Computed values

* PbPu3 in Pm-3m, No. 221: r2SCAN formation energy per atom -0.47 eV/atom
* FeVO4 in P2/c: PBE largest local moment 3.53 μ_B, saturation magnetization 0.00 T, lowest energy among non-FM spin configurations, referenced to FM -70 meV per magnetic atom; vs expt.: FeVO4 (P-1): ordered moment = 4.51 μB (for Fe, the largest of three sites, along the ellipse's major axis, at 2 K, by neutron diffraction)
* LiEuAs in P63/mmc: PBE largest local moment 6.81 μ_B, saturation magnetization 1.23 T, abs(P(EF)) 100 %, lowest energy among non-FM spin configurations, referenced to FM 20 meV per magnetic atom
* CdCsBrCl2 in P4/mmm, No. 123: r2SCAN+rVV10 atomic volume 30.0 Å^3/atom
* Heusler InAg2Li in Fm-3m, No. 225: r2SCAN formation energy per atom -0.22 eV/atom
* BaGeN2 in I-42d, No. 122: r2SCAN+rVV10 magnetization M 0.00 Bohr magnetons per atom
* WOCl3 in C2, No. 5: r2SCAN+U+rVV10 formation energy per atom -1.31 eV/atom; vs expt.: WOCl3 (phase not stated): formation enthalpy = -694.1 kJ/mol (single crystal)
* Sn2LiNaS5 in C2221, No. 20: HSE06 theoretical energy band gap 2.94 eV
* Ba4Fe4O9F2 in P2: r2SCAN atomic volume 14.3 Å^3/atom
* tavorite-type LiNiSO4F: r2SCAN+U atomic volume 10.8 Å^3/atom
* spinel Mn2CoO4: r2SCAN+U theoretical energy band gap 1.37 eV
* Cr2F5 in C2/m, No. 12: r2SCAN+U atomic volume 14.2 Å^3/atom; vs expt.: Cr2F5 (C2/c): volume = 12.85 Å³/atom (diffraction)
* ZrLuNS2 in P21/c, No. 14, compare: mixture: RPBE GGA-RPBE atomic volume 18.60 Å^3/atom, energy of formation E_f at the RPBE level -1.663 eV/atom
* Ir3CeSi2 in Imma, No. 74: r2SCAN density ρ 13.09 g/cm³, cohesive energy 6.80 eV/atom
* RuCrBa2O6 in Fm-3m, No. 225, double counting: following, kelvin: 600: PBEsol+DMFT at 600 K magnetic-ion character at the poorer band edge in DMFT, set to 0 if gapless or if a wide band determines the gap 33 %
* AgMnF4 in P21/c: PBE formation energy per atom -1.97 eV/atom